| Formula | Space group | Functional | Result | measured |
|---|---|---|---|---|
| MoO₃Cl | P1, no. 1 | r²SCAN+rVV10 | conduction-band effective mass 0.43 mₑ | - |
| Zn4OF6 | P42/nmc | DFT-r2SCAN | mean Bader charge on zinc atoms 1.48 e; mean Bader charge on oxygen atoms -1.25 e; mean Bader charge on fluorine atoms -0.78 e | - |
| RuPt₂ | I4/mmm, no. 139 | DFT-r2SCAN | real part of the relative permittivity at 633 nm -27; dielectric loss factor ε″ at 633 nm wavelength 31 | - |
| Y₂Pt₈As | Amm2, no. 38 | DFT-r2SCAN | unscreened Drude plasma energy 3.45 eV; lowest bare plasma energy over all polarisations 2.86 eV; quasi-static Q_LSPR (−ε_1/ε_2) at 633 nm 0.27; solar absorptance at zero transmittance 37 %; T_vis of a 10 nm film 22 %; spectral width of the indefinite-permittivity range 0.00 eV | - |
| MgTi2Pt3 | Cmmm | DFT-r2SCAN | magnetic moment 0.00 Bohr magnetons per atom | - |
| CuInTeO6 | P42nm | DFT-r2SCAN | Curie–Weiss temperature -49 K | - |
| YCu6Ge2 | P4/mmm | DFT-r2SCAN | unscreened Drude plasma energy 5.67 eV; lowest bare plasma energy over all polarisations 5.51 eV; lowest plasmon energy ħω_pl 15.15 eV; quasi-static Q_LSPR (−ε_1/ε_2) at 633 nm 0.50; solar absorptance at zero transmittance 35 %; T_vis of a 10 nm film 33 % | - |
| MgRhTe | F-43m, no. 216 | DFT-r2SCAN | mean Bader charge on magnesium atoms 1.62 e; mean Bader charge on rhodium atoms -1.16 e; mean Bader charge on tellurium atoms -0.46 e | - |
| SrPtZn | P4/nmm, no. 129 | DFT-r2SCAN | ΔE_f -0.75 eV atom⁻¹ | - |
| CsKThF₆ | P-31c, no. 163 | DFT-r2SCAN | distance to the convex hull 123 meV/atom; cohesive energy (E_coh) 5.17 eV atom⁻¹; ρ 3.79 g cm⁻³; formation energy with SOC -3.758 eV atom⁻¹ | - |
| Y₂NiF₈ | C2/m, no. 12 | r²SCAN+U | calculated E_g^dir 5.24 eV | - |
| Zn₂Ga₅Al₂ | Ima2, no. 46 | DFT-r2SCAN | ħω_p 6.14 eV; root mean square (RMS) electron velocity on the Fermi surface 8.88 ×10⁵ m/s; bulk resistivity × electron mean free path 12.4 ×10⁻¹⁶ Ω m²; lowest plasma frequency ω_p 5.40 eV; highest plasma frequency ω_p in any direction 6.88 eV; electrical resistivity times electron mean free path (ρ·λ) for transport along the best axis 10.3 ×10⁻¹⁶ Ω m² | - |
| CaMgHgCl6 | P-31c | r²SCAN+rVV10 | mean Bader charge on calcium atoms 1.62 e; mean Bader charge on magnesium atoms 1.74 e; mean Bader charge on mercury atoms 0.98 e; mean Bader charge on chlorine atoms -0.72 e | - |
| ordered Na₂Mg₀.₅Cd₀.₅Pb | P-6m2, no. 187 | DFT-r2SCAN | calculated band gap in the presence of spin-orbit coupling 0.00 eV | - |
| RbSiH₅ | Ima2, no. 46 | DFT-r2SCAN | Rb-site V_zz 4.48 ×10²¹ V/m²; η_Q(Rb) 0.23; magnitude of the Rb quadrupole coupling constant 14.5 MHz; maximum rubidium nuclear quadrupole resonance (NQR) frequency 7.29 MHz; Si-site V_zz -1.92 ×10²¹ V/m²; η_Q(Si) 0.78 | - |
| HfZr₂Ni₄P₄ | Pm, no. 6 | DFT-r2SCAN | solar absorptance at zero transmittance 49 %; T_vis of a 10 nm film 23 %; spectral width of the indefinite-permittivity range 0.00 eV; interband ε_2 averaged over 800–2500 nm 28 | - |
| Ca₂Mg₅Ag₄ | Fmmm, no. 69 | DFT-r2SCAN | mean Bader charge on calcium atoms 1.39 e; mean Bader charge on magnesium atoms 1.22 e; mean Bader charge on silver atoms -2.23 e | - |
| Ba₂As | Cmc2₁, no. 36 | r²SCAN+rVV10 | mean atomic volume 41.1 Å^3/atom | Ba2As (I4/mmm): volume 38.07 Å³/atom (diffraction) |
| Mg2In9Bi | P4/mmm | DFT-r2SCAN | DOS at E_F 0.40 per eV per atom | - |
| SrHCl | P4/nmm, no. 129 | DFT-r2SCAN | B/G ratio 1.63; longitudinal sound velocity 4.70 km s⁻¹; shear-wave speed c_s 2.73 km s⁻¹; v_m 3.03 km s⁻¹; Θ_D 335 K; minimal lattice thermal conductivity (k_min) 0.78 W/m-K | - |
| Hg₃S₂I₂ | Imma, no. 74 | r²SCAN+rVV10 | conduction-band effective mass 0.25 mₑ | - |
| CaYSi₃ | Cmcm, no. 63 | DFT-r2SCAN | DOS at E_F 0.53 per eV per atom | - |
| Ca6MoO8 | I4/mmm | r²SCAN+U | Mo-site V_zz -11.4 ×10²¹ V/m²; η_Q(Mo) 0.00; magnitude of the Mo quadrupole coupling constant 6.05 MHz; maximum molybdenum nuclear quadrupole resonance (NQR) frequency 1.82 MHz | - |
| La₅Ni₅Zn₂ | C2/m, no. 12 | DFT-r2SCAN | mean Bader charge on lanthanum atoms 1.19 e; mean Bader charge on nickel atoms -1.02 e; mean Bader charge on zinc atoms -0.44 e | - |
| α-SrGe(PO₄)₂ | - | DFT-r2SCAN | hole effective mass at 28° from the c* axis 1.4 mₑ; m_h* (∥ b) 1.8 mₑ; m_h* (28° from a) 10 mₑ | - |
| Ti₃NiIr₂In₂Al | Amm2, no. 38 | DFT-r2SCAN | K_0 166 GPa | - |
| Tb₃Al₂ | P4₂/mnm, no. 136 | DFT-r2SCAN | shear elastic modulus 38.0 GPa; elastic modulus 94.5 GPa; Poisson's coefficient ν 0.24; ρ 6.77 g cm⁻³; bulk modulus 61.2 GPa; universal anisotropy factor A_U 0.12 | Tb3Al2 (phase not stated): density 6.833 g/cm³ (X-ray density) |
| CuSe | P6₃mc, no. 186 | DFT-r2SCAN | ΔE_f -0.17 eV atom⁻¹ | CuSe (α, P63/mmc): formation enthalpy -39.5 kJ/mol (298.15 K, direct synthesis calorimetry) |
| Pd₂Au₂Zn₅ | P-1, no. 2 | DFT-r2SCAN | ΔE_f -0.34 eV atom⁻¹ | - |
| Ca₃Fe₂O₆ | I4/mmm, no. 139 | DFT-HSE06 | largest absolute integrated magnetization in any Fe atomic sphere 3.77 μB; largest absolute integrated magnetization in any O atomic sphere 0.19 μB | - |
| Ba3Lu2O5Se | P4/mmm | DFT-r2SCAN | conduction-band effective mass 0.54 mₑ | - |
| C₁₂H₁₄AgF₆N₆Sb | C2/c, no. 15 | r²SCAN+rVV10 | calculated E_g^dir 2.24 eV; calculated band gap in the presence of spin-orbit coupling 2.24 eV | - |